DFT results

Within GGA-PBEsol, ZnCu2Ni2Sc [Cmmm] is found to have an average volume per atom of 13.3 A^3/atom.
Within r2SCAN+U, PtMn2O6 [P-31m] is found to have an average volume per atom of 9.6 A^3/atom.
Within r2SCAN+U, Cr3BO6 [Pnma] is found to have an average volume per atom of 9.2 A^3/atom. Measurements on Cr3BO6 (Pnma) find a volume of 9.14 Å³/atom (diffraction).
Within r²SCAN, ordered Mg0.5Zn0.5Ru [I4/mmm] is found to have an average volume per atom of 14.7 A^3/atom.
Within r2SCAN+U, B1 BeO is found to have an average volume per atom of 5.9 A^3/atom. As measured, BeO (P63mc) has a volume of 6.90 Å³/atom (diffraction).
Co3MnTi2Sb3 [Imm2] was studied in r²SCAN, where its average volume per atom equals 16.8 A^3/atom.
SnS [R3m] was studied in r2SCAN+rVV10, where its average volume per atom equals 24.5 A^3/atom. In experiments on SnS (Pnma), the volume is 24.54 Å³/atom (diffraction).
Within r²SCAN, BaNi2P8 [Imm2] is found to have an average volume per atom of 19.7 A^3/atom.